First-principles data

cubic AlGa3N4 (space group P-43m) ((110) in-plane biaxial strain of +2%) was studied in PET-OMat-S (machine-learned potential), where its cell volume per atom equals 11.8 Å^3/atom. tetragonal TaNaSO2 (space group P4/mmm) ((110) in-plane biaxial strain of +2%) was studied in MACE-MPA-0+D3(BJ) (machine-learned potential), where its cell volume per atom equals 15.9 Å^3/atom. tetragonal Al5P3As2 (space group I-4m2) was studied in LDA, where its cell volume per atom equals 20.9 Å^3/atom. Within PBE, GaAl6As6Bi (space group R3m) is found to have a cell volume per atom of 24.8 Å^3/atom. Within PBEsol, monoclinic Ti2WNbO8 (space group Cm) is found to have a cell volume per atom of 12.3 Å^3/atom. Within PBE+D4, In2BAlN4 (space group I-4) (-1% biaxial strain in the (001) plane) is found to have a cell volume per atom of 11.1 Å^3/atom. Within MACE-MPA-0 (machine-learned potential), L10 ZnPt ((001) in-plane biaxial strain of -3.6%) is found to have a cell volume per atom of 14.2 Å^3/atom. Measurements on unstrained ZnPt (P4/mmm) find a volume of 14.40 Å³/atom (diffraction). Within r²SCAN, hexagonal calcium telluride (space group P6_3/mmc) is found to have a cell volume per atom of 40.0 Å^3/atom. In the lab, CaTe (Fm-3m) shows a volume of 31.93 Å³/atom (diffraction). Within revPBE, LiIn (space group Pm-3m) is found to have a cell volume per atom of 20.5 Å^3/atom. In experiments on LiIn (Fd-3m), the volume is 19.53 Å³/atom (diffraction). Within PBE, rhombohedral HfTiC2 (space group R3m) is found to have a cell volume per atom of 14.7 Å^3/atom. Within GFN1-xTB (tight binding), Sn2GeSi5 (space group Cm) is found to have a cell volume per atom of 24.3 Å^3/atom. Within PBE+U, monoclinic Al2Sr2EuAs4 (space group C2/c) is found to have a cell volume per atom of 27.3 Å^3/atom. Within PBE, monoclinic AlInO3 (space group Cc) is found to have a cell volume per atom of 15.4 Å^3/atom. trigonal RhRu5 (space group P-3m1) ((0001) in-plane biaxial strain of -1.2%) was studied in r2SCAN+rVV10, where its cell volume per atom equals 13.2 Å^3/atom. Within PBE, trigonal Mg8S7Se (space group P3m1) (+0.5% uniaxial deformation along [1-100]) is found to have a cell volume per atom of 23.6 Å^3/atom. Within r²SCAN, orthorhombic PbAg2PBr (space group Cmmm) is found to have a cell volume per atom of 25.3 Å^3/atom. Within PBE, CdGeN2 (space group R3m) (+1% biaxial strain in the (0001) plane) is found to have a cell volume per atom of 14.3 Å^3/atom. Within PBE, orthorhombic HfAl2SrO6 (space group Imm2) (-4.5% uniaxial deformation along [100]) is found to have a cell volume per atom of 10.4 Å^3/atom. geversite (platinum diantimonide) was studied in r²SCAN, where its cell volume per atom equals 22.9 Å^3/atom. In experiments on PtSb2 (Pa-3), the volume is 22.28 Å³/atom (diffraction). Within LDA, orthorhombic sodium ferrate(V) (space group Pmn2_1) is found to have a cell volume per atom of 11.9 Å^3/atom. D022 TiAl3 (space group I4/mmm) was studied in PBEsol, where its cell volume per atom equals 15.6 Å^3/atom. Within r²SCAN, rhombohedral SnPbO2 (space group R3m) is found to have a cell volume per atom of 18.2 Å^3/atom. orthorhombic ZrHfGe2O8 (space group C222) was studied in r²SCAN, where its cell volume per atom equals 12.3 Å^3/atom. moissanite-6H (silicon carbide) (initial space group P63mc) was studied in PBEsol, where its cell volume per atom equals 10.3 Å^3/atom. As measured, it has a volume of 10.36 Å³/atom (6-layer polytype, diffraction). Within PET-OMat-S (machine-learned potential), tetragonal FeMnAs (space group P4/nmm) ((001) in-plane biaxial strain of +1%) is found to have a cell volume per atom of 13.8 Å^3/atom. When unstrained FeMnAs (P4/nmm) is measured, the volume is 14.00 Å³/atom (diffraction). orthorhombic PtSi (space group Pnma) (at 6 GPa) was studied in PBEsol, where its cell volume per atom equals 14.5 Å^3/atom. Experimentally, PtSi (Pnma) at ambient pressure has a volume of 14.79 Å³/atom (diffraction). Within GFN1-xTB (tight binding), rhombohedral CSi3 (space group R3m) is found to have a cell volume per atom of 16.3 Å^3/atom. Within PBEsol, tetragonal SnCa6GeO2 (space group P4/mmm) is found to have a cell volume per atom of 21.1 Å^3/atom. Within rev-vdW-DF2, B2NAs (space group P-6m2) is found to have a cell volume per atom of 13.4 Å^3/atom. Within PBEsol, hexagonal Li6CSe (space group P-6m2) (under 9 GPa) is found to have a cell volume per atom of 10.9 Å^3/atom. Within r²SCAN, CaF2-type cobalt disilicide ((111) in-plane biaxial strain of -0.5%) is found to have a cell volume per atom of 12.4 Å^3/atom. In the lab, unstrained CoSi2 (Fm-3m) shows a volume of 12.87 Å³/atom (diffraction). Within PBE, cubic NiMo3 (space group Pm-3m) is found to have a cell volume per atom of 14.6 Å^3/atom.